{"formula": "half-Heusler TiNiSn", "sg": "F-43m", "observed": "volume 17.44 Å³/atom (diffraction)", "xc": "OFR2", "average volume per atom [Å^3/atom]": 16.9}
{"formula": "tetragonal KCuF₃", "sg": "#140", "xc": "r2SCAN+D4", "remark": "the highest of several in any direction; with HSE06's ε∞", "Γ-point LO phonon wavenumber [cm⁻¹]": 570}
{"formula": "CePt", "sg": "#63", "observed": "a = 3.884, b = 10.845, c = 4.516 Å (diffraction, on the paper's own axes)", "xc": "PBE+D3", "lattice constant a [Å]": 3.794, "length of lattice vector b [Å]": 10.955, "lattice constant c [Å]": 4.377}
{"formula": "thortveitite-type Mn₂P₂O₇", "xc": "GGA-PBEsol", "clamped-ion dielectric permittivity ε(∞)": 3.56}
{"formula": "rock-salt EuS", "sg": "Fm-3m", "observed": "formation enthalpy -443.5 kJ/mol", "xc": "rVV10", "formation energy [eV atom⁻¹]": -2.28}
{"formula": "CdSb", "sg": "#61", "observed": "volume 28.46 Å³/atom (diffraction)", "xc": "AM05", "average volume per atom [Å^3/atom]": 28.6}
{"formula": "Y₂Mo₄O₁₅", "sg": "#14", "observed": "band gap 3.5 eV (monoclinic, powder, UV-vis diffuse reflectance)", "xc": "r2SCANh", "theoretical VBM–CBM gap [eV]": 4.65}
{"formula": "rhombohedral Bi₂Se₃", "xc": "MS2", "elastic modulus C33 [GPa]": 16.2, "elastic modulus C44 [GPa]": 8.7, "elastic modulus C66 [GPa]": 26.6}
{"formula": "beta-UO₃", "observed": "band gap 2.17 eV (experimental value quoted from Idriss)", "xc": "AM05", "theoretical minimum direct band gap [eV]": 1.51}
{"formula": "BeAl₆O₁₀", "sg": "#14", "observed": "BeAl6O10 (phase not stated): formation enthalpy -1342.6 kcal/mol (298 K)", "xc": "r²SCAN", "formation energy [eV atom⁻¹]": -3.27}
{"formula": "colquiriite-type LiSrAlF₆", "observed": "optical gap 10.4 eV (optical absorption edge)", "xc": "SCAN", "theoretical VBM–CBM gap [eV]": 8.25}
{"formula": "CoP₃", "sg": "#204", "observed": "bulk modulus 152 GPa (skutterudite)", "xc": "PET-OMAD, Reuss's bound at 300 K, on a structure that the potential relaxed and DFT didn't", "bulk modulus B0 [GPa]": 148}
{"formula": "Pb₃BiV₃O₁₂", "sg": "#9", "case": "on the r2SCAN structure", "xc": "CAM-B3LYP", "theoretical minimum direct band gap [eV]": 6.78}
{"formula": "bixbyite Sc₂O₃", "observed": "refractive index 1.9943 (single crystal, at 589.3 nm, small-prism refractometry)", "xc": "HSE", "remark": "of the electrons alone, at long wavelengths", "RI": 1.98, "Δn": 0.000}
{"formula": "CeSn₃", "sg": "#221", "xc": "r2SCAN+D3", "spin moment at the Ce site [μ_B]": 0.96}
{"formula": "K2Mg(CO3)2", "sg": "R-3m", "xc": "r²SCAN", "average volume per atom [Å^3/atom]": 11.9}